Simulation summary

r2SCAN gives CuMg2AlSe4 [I-4] a crystallographic density D_x of 3.97 g/cm^3, a formation energy ΔE_cp relative to the most competing phases of 15 meV atom⁻¹ and a cohesive energy of the solid of 3.73 eV atom⁻¹.

HSE06 gives Cu3PSe4 [I-42m] a calculated energy band gap of 0.96 eV. When Cu3PSe4 (Pmn21) is measured, the band gap is 1.35 eV (optical band gap).

phonons alone in r²SCAN, at 300 K predicts that K₂Sb₃Te₆ [C2/m, monoclinic] has a r2SCAN electron mean free path at 300 K of 6.6 nm.

r2SCAN predicts that the thallium lanthanum selenide TlLaSe₂ [R3̄m, rhombohedral] has an a-axis lattice thermal conductivity at 300 K (r2SCAN, phonon BTE) of 1.26 W/(m K), a κ_L along b at 300 K (r2SCAN, phonon BTE) of 1.26 W/(m K), a κ_L along c at 300 K (r2SCAN-BTE) of 0.78 W/(m K), a MFP below which phonons contribute 50% of κ_lat at 300 K (r²SCAN, BTE) of 4.7 nm, a r2SCAN-BTE orientationally averaged lattice thermal conductivity at 300 K in the isotopically pure limit of 1.11 W/(m K) and a τ_4ph⁻¹/τ_tot⁻¹ for heat-carrying modes (r2SCAN-BTE, T = 300 K) of 22.7 %.

r2SCAN predicts that TiAg₃ intermetallic [P4/nmm, tetragonal] has a crystallographic density D_x of 8.96 g/cm^3, a formation energy ΔE_cp relative to the most competing phases of 2 meV atom⁻¹, a cohesive energy of the solid of 3.35 eV atom⁻¹ and a DOS(E_F) of 0.32 per eV per atom.

r2SCAN predicts that the cesium praseodymium sulfide CsPrS₂ [R3̄m, rhombohedral] has a bulk elastic modulus of 41 GPa.

r²SCAN+rVV10 gives Y4Bi3 [I-43d] a magnetic moment of 0.42 μB/atom.

r2SCAN predicts that the aluminum titanium nitride Al₂Ti₅N₃ [R3̄m, rhombohedral] has an E_form of -1.42 eV atom⁻¹.

r²SCAN+rVV10 predicts that the sodium nickel sulfide NaNi₃S₃ [P6₃/m, hexagonal] has an E_form of -0.63 eV atom⁻¹.

r²SCANh gives α-quartz-type GaAsO4 [P3121] a calculated energy band gap of 5.19 eV.

r²SCAN, of the electrons alone, at long wavelengths predicts that ZnScGaO4 [R3m] has a refractive index of 2.008 and a refractive index anisotropy (Δn) of 0.031.

r2SCAN gives the sodium palladium oxide Na₃Pd₂O₄ [Cmcm, orthorhombic] a calculated smallest direct band-gap energy E_g,dir of 0.20 eV and a calculated energy gap including spin-orbit interaction of 0.15 eV.

r²SCAN+U gives mcbirneyite (Cu₃V₂O₈) an E_form of -1.64 eV atom⁻¹.

HSE06 gives beta-Si₃N₄ a lattice thermal conductivity (LTC) along the highest-LTC direction, HSE06-BTE, 300 K of 325.12 W/(m K).

r2SCAN predicts that Fe3NiN [Pm-3m] has a cell volume per atom of 10.7 Å3/atom.

r2SCAN predicts that HfMoRe₂ intermetallic [Fm3̄m, cubic] has a v_F (rms) of 5.19 10⁵ m/s, an a-axis plasma frequency of 3.56 eV, a plasma frequency along the b axis of 3.56 eV and an ω_p,c of 3.56 eV.